Simulation summary

According to PET-MAD-S 1.6+D3(BJ) (machine-learned potential), a freestanding sheet of Re3Se4Cl (P-1) (1 monolayer) has an energy of cleavage of 0.36 J/m².
According to PET-OMat-S (machine-learned potential), an iodine-on-selenium substitution (site 1 of 2) in orthorhombic LiGaSe2 (site fraction 1/16) has a substitution energy of 0.77 eV.
At the GGA-PBE level, the (10-11) surface of Y2TeO6 (R-3) (19.5 Å film) shows an EA of 3.14 eV.
According to GGA-PBE, W substituting for Ta (site 2 of 2) in NaLiTa2O6 (R3) (1 in 8) (remark: doubtful: it includes the strain energy of another functional's geometry) has a substitution energy of 3.28 eV.
According to r²SCAN, the (100) surface of TiMo (Cmmm) (6.3 Å film) has a density of states within about 0.2 eV of the Fermi energy of 1.368 states/eV per atom.
At the GGA-PBEsol level, a (111) film of YIn3 (about 11 Å thick, with Pb for the outermost In) shows a work function φ of 3.75 eV.
At the HSE06@PBE level, a freestanding sheet of ordered InTe0.25S0.75 (remark: doubtful) shows an ionization potential of 6.01 eV.
According to GGA-PBE, ordered Sn0.125Si0.875 (Fmm2) has a volume per atom of 22.1 Å³ per atom.
At the r²SCAN level, alpha-Sn(111) (film thickness: 15.1 Å, termination: H) shows a slab thickness between the outermost non-H nuclei of 12.19 Å and a shortest distance between non-H atoms of 2.826 Å.
At the GGA-PBE level, ordered PtGe0.5Si0.5(010) (P21/m) (5.5 Å thin film) shows a density of states within about 0.2 eV of the Fermi energy of 0.467 states/eV per atom.
According to LDA, K4SnSiO6 (P21/m) has a volume per atom of 15.0 Å³ per atom.
According to PET-OMat-S (machine-learned potential), the (10-10) surface of CoF3 (R-3c) (7.4 Å film) (remark: not the ground state) has a specific surface energy of 0.34 J/m².
According to WC, ordered CdS0.5Se0.5 (P4/mmm) (remark: doubtful) has a density of states within about 0.2 eV of the Fermi energy of 0.115 states/eV per atom.
According to r²SCAN, S substituting for Br in Mg3F2Br4 (I4/mmm) (1 in 16) (remark: doubtful: it includes the strain energy of another functional's geometry) has a substitution energy of 2.21 eV.
According to LDA, a freestanding sheet of BN (P-6m2) (number of layers: 3) has a theoretical E_g of 4.28 eV. As measured, BN (P-6m2) has an optical gap of 6.15 eV (nanostructure, 1 layer, 4 K, deep-UV reflectance contrast).
At the rev-vdW-DF2 level, RuRh (C2/m) shows a density of states within about 0.2 eV of the Fermi energy of 1.155 states/eV per atom and an average Fermi velocity of 4.107 10⁵ m/s.
At the PET-MAD-S 1.6 (machine-learned potential) level, Ga10Sb7PAs2 (Pm) shows a Voigt–Reuss–Hill shear modulus of 33.02 GPa, a VRH Young's modulus of 82.21 GPa, a highest phonon frequency at q = 0 for the cell used in the calculation of 327.6 cm-1 and a mixing energy relative to Ga5P4As and Ga5Sb4As in the R3m structure of 19.64 meV atom⁻¹.
According to GGA-PBE, orthorhombic PtSi(010) (7.2 Å thin film) has a density of states within about 0.4 eV of the Fermi energy of 0.395 states/eV per atom.
At the AM05 level, TaTi3Si4 (Pmmm) shows a density of states within about 0.4 eV of the Fermi energy of 0.608 states/eV per atom.
At the r²SCAN level, Bi2Sb2S3Se3 (Cm) (remark: doubtful: it includes the strain energy of another functional's geometry) shows a heat of formation of -0.30 eV atom⁻¹.
At the SevenNet-0 (machine-learned potential) level, Cu substituting for Pt in CoPtNi (P3m1) (1 in 9) shows a substitution energy of -0.23 eV.
According to PBE+D3, InGaAlN3 (P3m1) (remark: doubtful: it includes the strain energy of another functional's geometry) has a heat of formation of -0.59 eV atom⁻¹.
According to PBE+D3(BJ), Pb3SnO4 (Pm) has a length of lattice vector a of 5.574 Å, a b-axis length of 4.675 Å, a c lattice constant of 5.829 Å, a mass density of 8.836 g/cm^3, an avg. NN distance r_NN of 2.220 Å and an angle between the a and c axes of the conventional cell of 95.72 degrees.
According to r²SCAN, a lead-on-aluminum substitution (site 1 of 5) in ordered W0.5Mo0.5Al5 (P312) (Pb doping level: 10%) has a density of states within about 0.4 eV of the Fermi energy of 0.244 states/eV per atom.